compound; symmetry; system; functional; result; measured
monoclinic calcium phosphide CaP4(010); P2_1/c, #14; 7.7-Å-thick slab; r2SCAN+D3(BJ)-ATM; calculated Eg (direct) 0.962 eV; -
tetragonal mercury zinc sulfide Hg4ZnS5(100); I-4m2, #119; 6.1-Å-thick slab; DFT-LDA; calculated Eg (direct) 1.217 eV; -
tetragonal strontium lead sulfide Sr4PbS5(100); I4/mmm, #139; 6.3-Å-thick slab; HISS; calculated Eg (direct) 1.257 eV; -
monoclinic cesium lead zinc sulfide Cs2PbZn2S4; C2/m, #12; -; HSE03+SOC; "calculated Eg (direct) 2.249 eV; direction-averaged hole mass mh (harmonic mean) 1.143 mₑ"; -
monoclinic scandium indium aluminum nitride ScInAlN3(010); C2/c, #15; 9.3-Å-thick slab; hybrid DFT (HSE06); calculated Eg (direct) 0.690 eV; -
rhombohedral magnesium nickel oxide MgNiO3(0001); R-3, #148; 9.0-Å-thick slab; hybrid DFT (HSE06); calculated Eg (direct) 3.313 eV; -
Pb3Sn2SeTe4; Imm2; (100) surface, 8.9 Å film; HISS; calculated Eg (direct) 1.071 eV; -
trigonal MgCd3STe3(11-20); P3m1, #156; 4.5-Å-thick slab; hybrid DFT (HSE06); calculated Eg (direct) 3.256 eV; -
orthorhombic bismuth gallium oxide BiGaO3(001); Pcca, #54; 5.0-Å-thick slab; hybrid DFT (HSE06); calculated Eg (direct) 3.625 eV; -
trigonal RbGaSbH(11-20); P3m1, #156; 8.7-Å-thick slab; hybrid DFT (HSE06); calculated Eg (direct) 2.261 eV; -
hexagonal molybdenum telluride MoTe2; P-6m2, #187; 2D form, 1L; hybrid DFT (HSE06); "calculated Eg (direct) 1.479 eV; direction-averaged hole mass mh (harmonic mean) 0.559 mₑ"; MoTe2 (P63/mmc): smallest direct gap = 1.06 eV (roughly, as the A exciton's energy, at an unstated temperature, by spectroscopic ellipsometry, on exfoliated multilayer flakes)
orthorhombic silver aluminum sulfide AgAlS2(100); Pna2_1, #33; 9.9-Å-thick slab; hybrid DFT (HSE06); calculated Eg (direct) 2.934 eV; bulk AgAlS2 (I-42d): band gap = 3.13 eV (single crystal, room-temperature gap)